Simulation summary

formula & space group & system & theory & remark & result & measured \\
\hline
C₆H₁₂O₂ & P1̄ & - & r2SCAN+D3(BJ) & doubtful: the cell isn't fully relaxed & volume 8 Å3/atom & volume 8.85 Å³/atom (150 K, diffraction) \\
Sc₅IrIn₄ & P4/mmm & - & WC & doubtful: it includes the strain energy of another functional's geometry & formation energy -0.6 eV/atom & - \\
PtPdNiSi₃ & Pm & - & HSE06 hybrid DFT & - & calculated electronic band gap 0.0 eV & - \\
ZrTa₄Mo & Amm2 & -1.5% biaxial strain in the (010) plane & DFT (PBEsol) & - & N(E) within ~0.2 eV of E_F 1.328 states/eV per atom; strain energy per atom 5.880 meV/atom; average in-plane stress (tensile positive) -3.555 GPa & - \\
RuCoIr₆ & P4/mmm & at 2.5 GPa & r2SCAN meta-GGA & - & volume 14 Å3/atom & - \\
SnGeTe₃ & P2₁/c & - & r2SCAN+rVV10 & - & mean first-shell distance at the Te site 2.617 angstrom & - \\
Na₂Mn₃Cl₈ & R3̄m & spins up-up-down & PBEsol+SOC & - & calculated electronic band gap 1.8 eV & - \\
LuSe & P63/mmc & - & r2SCAN meta-GGA & - & N(E) within ~0.2 eV of E_F 0.287 states/eV per atom & - \\
Ca5Bi2O2 & P4/mmm & +2.4% biaxial strain in the (001) plane & r2SCAN meta-GGA & - & volume 25 Å3/atom & - \\
RhPt₃ & Pm3̄m & - & HSE06 hybrid DFT & - & calculated electronic band gap 0.0 eV & - \\
LuZnPO & R3̄m & -1.2% uniaxial strain along [0001] & DFT (PBEsol) & - & volume 15 Å3/atom & - \\
Pd₅Cu & Cmmm & - & r2SCAN meta-GGA & - & N(E) within ~0.2 eV of E_F 1.279 states/eV per atom & - \\